Calculated properties

compound, space group, measured, theory, result
K₄MgTe₃O₁₂, R3̄m, -, DD-r2SCANH with spin-orbit coupling, DD-r2SCANH minimum direct gap minus fundamental gap 0.34 eV
CaSiF₆, Fm3̄m, -, HSE06 hybrid DFT, theoretical band gap 9.72 eV
CsRbI₂, P4/mmm, -, r2SCAN meta-GGA, theoretical band gap 4.32 eV
spinel MgRh₂O₄, Fd3̄m, -, HSE06 hybrid DFT, theoretical band gap 3.10 eV
hexagonal Eu(OH)₃, -, -, r2SCAN+rVV10, theoretical minimum direct energy gap 0.45 eV
HeK₂SiF₆, Fm3̄m, -, r2SCAN+rVV10, ΔEf -3.10 eV atom⁻¹
LiYMo2O8, P-1, "LiYMo2O8 (scheelite, I41/a): density 4.67 g/cm³ (single crystal)", r2SCAN meta-GGA, density 4.57 g cm⁻³; formation energy ΔEcp relative to the most competing phases 6 meV/atom; atomisation energy per atom 5.91 eV atom⁻¹
Hf₄N₅, I4/m, -, r2SCAN meta-GGA, net magnetization 0.00 μB/atom
Ti₃Re₄Ni₂, I4/mmm, -, r2SCAN meta-GGA, ΔEf -0.40 eV atom⁻¹
Sr₂EuBiO₆, R3̄, -, "the Hubbard-I limit (on PBEsol, with multiplets scaled to measurement)", ECT (VB → 4f) 3.4 eV; Hubbard-I lanthanide valency 3
ScHfAsTe, R3m, -, r2SCAN meta-GGA, density 8.02 g cm⁻³; atomisation energy per atom 5.12 eV atom⁻¹; density of states at the Fermi energy 0.071 per eV per atom
Li₃Ni₂In₃O₈, C2, -, r2SCAN+U, density 6.14 g cm⁻³; formation energy ΔEcp relative to the most competing phases 29 meV/atom
BeB₂O₄, Iba2, -, r2SCAN+rVV10, density 2.48 g cm⁻³; atomisation energy per atom 6.67 eV atom⁻¹
LaBiV₂O₈, I4̄m2, -, r2SCAN+rVV10, atomic volume 14.6 Å³/atom
antiperovskite Mn₃HgN, Pm3̄m, -, r2SCAN meta-GGA, maximum local magnetic moment 3.42 Bohr magnetons; magnetic polarization J 0.61 T; magnitude of the spin polarization at the Fermi level 32 %; energy of the lowest non-ferromagnetic order relative to the ferromagnetic state -29 meV per magnetic atom
CsRb2(BF4)F2, P-4m2, -, r2SCAN meta-GGA, ΔEf -3.02 eV atom⁻¹